{"formula": "orthorhombic ruthenium diboride", "measured": "band gap 0 eV (a metal, no gap)", "xc": "DFT (r2SCAN)", "computed energy gap [eV]": 0.00}
{"formula": "KHBr₂", "sg": "#166", "case": "-1.2% strain applied along the [1-100] axis", "xc": "hybrid DFT (HSE06)", "computed energy gap [eV]": 5.61}
{"formula": "BeZn₂STe₂", "sg": "#186", "case": "biaxial ε∥ = -1.5%, (11-20) plane", "xc": "hybrid DFT (HSE06)", "computed energy gap [eV]": 1.44}
{"formula": "CaMg₂Te₃", "sg": "#164", "xc": "hybrid DFT (HSE06)", "computed energy gap [eV]": 1.73}
{"formula": "GaAlBP₃", "sg": "#44", "case": "lattice fixed to that of GaAlBAs₃", "xc": "HSEsol", "computed energy gap [eV]": 1.67}
{"formula": "GaAl3As3Sb", "sg": "Cm", "xc": "hybrid DFT (HSE06)", "computed energy gap [eV]": 1.54}
{"formula": "InGaZnO4", "sg": "R3m", "measured": "InGaZnO4 (R-3m): band gap 3.5 eV (single crystal)", "xc": "DFT (LDA)", "computed energy gap [eV]": 1.30}
{"formula": "P₂Se", "sg": "#11", "case": "biaxial ε∥ = -0.75%, (001) plane", "xc": "HSE06+D3(BJ)", "computed energy gap [eV]": 0.53}